Simulation summary

Task: estimate the DFT-r2SCAN result for rhombohedral Ag3(PF6)Te (No. 148).
Answer: ΔH_f -1.80 eV/atom

Task: estimate the r2SCAN+U result for triclinic FeInHf2O6 (No. 2).
Answer: ΔH_f -2.85 eV/atom

Task: estimate the DFT-r2SCAN result for trigonal Li3AlS2 (No. 164).
Answer: ΔH_f -0.85 eV/atom

Q: What does r2SCAN+rVV10 give for monoclinic Mn3CoP3 (No. 6)?
A: The ΔH_f is -0.58 eV/atom.

In the lab, SiS2 (Ibam) shows a formation enthalpy of -250 kJ/mol (298 K, thermochemical tables).
Q: What does r2SCAN+rVV10 give for SiS2 (P21/c)?
A: The ΔH_f is -0.75 eV/atom.

Task: estimate the DFT-r2SCAN result for PtSc2O5 (C2/c) (no spin).
Answer: ΔH_f -2.62 eV/atom

Q: What does r2SCAN+rVV10 give for tetragonal Lu2Bi3 (No. 129)?
A: The ΔH_f is -0.64 eV/atom.

Q: What does DFT-r2SCAN give for monoclinic TbInSiO5 (No. 15)?
A: The ΔH_f is -2.94 eV/atom.

Task: estimate the DFT-r2SCAN result for Ra6Bi2O11 (C2/c).
Answer: ΔH_f -2.20 eV/atom

Q: What does DFT-r2SCAN give for tetragonal Mn2CoZn (No. 123)?
A: The ΔH_f is -0.13 eV/atom.

Q: What does DFT-r2SCAN give for Ra2SiO4 (C2/c)?
A: The ΔH_f is -3.08 eV/atom.

Q: What does r2SCAN+rVV10 give for triclinic MoSbS4 (No. 2)?
A: The ΔH_f is -0.59 eV/atom.

Task: estimate the r2SCAN+rVV10 result for monoclinic Mn2Sc2S5 (No. 12).
Answer: ΔH_f -1.68 eV/atom

When Al2S3 (P61) is measured, the formation enthalpy is -172.9 kcal/mol (298 K, combustion microbomb calorimetry).
Q: What does DFT-r2SCAN give for monoclinic Al2S3 (aluminum sulfide) (No. 9)?
A: The ΔH_f is -1.24 eV/atom.

Q: What does DFT-r2SCAN give for Ru3Ge2 (Pnma)?
A: The ΔH_f is -0.13 eV/atom.

Q: What does DFT-r2SCAN give for trigonal Al3C2N (No. 156)?
A: The ΔH_f is -0.57 eV/atom.

Task: estimate the DFT-r2SCAN result for orthorhombic Nb3AlC (No. 63).
Answer: ΔH_f -0.52 eV/atom

Task: estimate the DFT-r2SCAN result for orthorhombic GdIrO3 (No. 62).
Answer: ΔH_f -2.16 eV/atom

Task: estimate the DFT-r2SCAN result for triclinic BaIr2O5 (No. 2).
Answer: ΔH_f -1.44 eV/atom

Task: estimate the r2SCAN+rVV10 result for monoclinic CoRhZrTe6 (No. 6).
Answer: ΔH_f -0.55 eV/atom

Q: What does DFT-r2SCAN give for orthorhombic Cs2NaInBi2 (No. 72)?
A: The ΔH_f is -0.57 eV/atom.

Q: What does r2SCAN+U give for monoclinic V12Si5O24 (No. 5)?
A: The ΔH_f is -2.56 eV/atom.

Q: What does r2SCAN+rVV10 give for monoclinic LaTiSbS6 (No. 11)?
A: The ΔH_f is -1.24 eV/atom.

Q: What does DFT-HSE06 give for Cu2RuO5 (P1)?
A: The ΔH_f is -0.61 eV/atom.